First-principles data

At the r2SCAN level, Cd3SSe2 [P3m1] shows an a-axis length of 4.281 Å, a c of 20.93 Å, a ρ_calc of 5.272 g/cm³ and a nearest-neighbor distance averaged over all atoms of 2.605 Å.
At the HSE06 level, NiPdGe [P4/nmm] (+0.75% (110) biaxial strain) shows a lowest Γ-point phonon frequency excluding acoustic modes (imaginary reported as negative) of 102.3 cm-1.
Experimentally, unstrained La2O3 (P-3m1) has a highest zone-centre phonon of 408 cm⁻¹ (single crystal, Raman spectroscopy). At the PBEsol level, hexagonal lanthanum oxide (+0.8% (10-10) biaxial strain) (remark: without LO-TO splitting) shows a highest-frequency Γ mode without LO–TO splitting of 436 cm-1.
When Lu2O3 (cubic, Ia-3) is measured, the band gap is 5.8 eV. According to HSE06, Lu2O3 [Pbcn] has a computed direct gap E_g,dir of 5.856 eV.
At the PET-OMat-S (machine-learned potential) level, Fe6CoNi3 [Amm2] shows a bulk elastic modulus of 158 GPa.
Measurements on N2 (Pa-3) find an optical gap of 8.5 eV (film, 6 K, VUV absorption). According to vdW-DF3-opt1, α-nitrogen (N) (external pressure of 3 GPa) has a computed bandgap energy of 6.5 eV.
According to EAM (force field), B2 AuMg [Pm-3m] (+2.25% biaxial strain in the (001) plane) (remark: without LO-TO splitting) has a highest-frequency Γ mode without LO–TO splitting of 265 cm-1.
At the AK13 level, Ba2TeI2 [R-3m] shows an average electronic part of the relative permittivity of 3.529, a direction-averaged n(0) of 1.878 and a signed birefringence (n_ε − n_ω) of -0.098.
At the PBEsol level, Al2NiMg [Cmcm] shows a bulk elastic modulus of 93 GPa.
At the BLYP+D3(BJ) level, Bi2CaO6 [P-31m] (+0.5% (0001) biaxial strain) (remark: doubtful: it relaxed to a cell whose proportions differ from the given one's by over 8%; without LO-TO splitting) shows a highest-frequency Γ mode without LO–TO splitting of 525 cm-1.
At the PET-MAD-S 1.6+D3(BJ) (machine-learned potential) level, Hf2N2AtBr [C2/c] shows an atomic volume of 24 Å3/atom.
According to GW (G0W0 from PBEsol), Rb2SeBr4 [I4/mmm] has a computed direct gap E_g,dir of 4.087 eV.
According to PBEsol, AlGa4As5 [I-4] has a longitudinal acoustic velocity (polycrystalline average) of 5.041 km/s, a polycrystalline transverse sound velocity of 2.918 km/s and a Θ_D (elastic) of 340.5 K.
At the r2SCAN level, La2MgSiO6 [I4/m] shows a m_e* of 0.60 m₀.
According to LDA, SO2 [P21] (at 6 GPa) has a computed bandgap energy of 1.0 eV.
According to PBEsol, Ca6Se3S2 [C2/m] has an E_f of -1.9 eV atom⁻¹.